Computed values

## Pd9TiV2 (P-3m1)
r2SCAN results
B_0: 185 GPa

## AlGa3N4 (I-42m)
HSE06 results
computed lowest direct bandgap: 3.63 eV
theoretical density: 5.45 g cm⁻³
E_hull (compound itself excluded from the hull): 14 meV atom⁻¹
expt.: AlGa3N4 (alloy, P63mc): band gap = 3.95 eV (film, 106 nm, 300 K, spectroscopic ellipsometry)

## AlCu5La12S28Si3 (P3)
HSE06 results
computed band gap with SOC: 2.68 eV

## Au3GaSe4Zn (Pm)
r²SCAN+rVV10 results
theoretical density: 8.61 g cm⁻³
E_hull (compound itself excluded from the hull): 84 meV atom⁻¹
cohesion energy: 3.33 eV/atom
total DOS at the Fermi energy: 0.14 per eV per atom

## AlGaSe4Zn (I-4)
the Wannier-Mott model (on r²SCAN's masses and permittivity) results
remark: by the Wannier-Mott model
computed electron–hole binding energy counted in the optical gap E_opt: 0.04 eV

## NbMoO2 (Pm)
r2SCAN results
theoretical density: 7.24 g cm⁻³
E_hull (compound itself excluded from the hull): 155 meV atom⁻¹
cohesion energy: 6.38 eV/atom
total DOS at the Fermi energy: 0.43 per eV per atom

## O6SiTi3 (Pca21)
r²SCAN+U results
theoretical density: 4.19 g cm⁻³

## BaAu2(AsO4)2 (P-1)
r2SCAN results
magnetization M: 0.00 μB/atom

## Os2PaRe6Zr3 (P3m1)
r2SCAN results
theoretical density: 15.78 g cm⁻³
E_hull (compound itself excluded from the hull): 50 meV atom⁻¹
cohesion energy: 7.44 eV/atom
total DOS at the Fermi energy: 0.81 per eV per atom

## FeN (F-43m)
r2SCAN results
maximum atomic magnetic moment μ_max: 3.18 μB
μ_0M_s: 0.00 T
energy change from FM to the most stable non-FM ordering: -261.2 meV per magnetic atom

## Cu2P2Pt (Cmc21)
r²SCAN+rVV10 results
theoretical density: 9.02 g cm⁻³
E_hull (compound itself excluded from the hull): 93 meV atom⁻¹
cohesion energy: 4.68 eV/atom
total DOS at the Fermi energy: 0.13 per eV per atom

## AlB3MnO7 (Cmme)
r²SCAN+U results
magnetization M: 0.00 μB/atom